Simulation summary

Ti2HfN3 [C2/m], -0.5% equibiaxial strain in (010) by PET-OMat-S (machine-learned potential) -> volume per atom 10.3 Å3/atom
C10H6N4O4 [Fmmm], at 1.5 GPa by rVV10 (remark: without LO-TO splitting) -> top zone-centre optical mode 3135 cm⁻¹
naphthalene (C10H8), at 1 GPa by MACE-MPA-0+D3(BJ) (machine-learned potential) (remark: doubtful: it relaxed to a cell whose proportions differ from the given one's by over 8%) -> softest optical mode frequency at q = 0 (negative if unstable) 53.78 cm⁻¹
WTa3S6 [R3], +1.6% [11-20] uniaxial strain by r²SCAN -> DOS within ~0.2 eV of E_F 0.509 states/eV per atom, E_strained − E_unstrained -1.262 meV per atom, uniaxial tensile stress (negative in compression) -0.706 GPa
TaGaPb4O8 [Cmmm], at 2 GPa by r²SCAN -> hole effective mass (harmonic mean over directions) 0.537 m₀
Ru7Sn3 [C2/m] by r²SCAN+SOC -> DOS within ~0.2 eV of E_F 1.058 states/eV per atom
hexagonal Mg3BN3 by HSE -> volume per atom 12.4 Å3/atom [observed: volume 12.46 Å³/atom (diffraction)]
Fe2Sb3 [R-3c], -0.75% equibiaxial strain in (0001) by r²SCAN+rVV10 -> DOS within ~0.2 eV of E_F 0.678 states/eV per atom, spin polarisation in the vicinity of the Fermi level -26.67 %, largest atomic spin magnetic moment 2.390 Bohr magnetons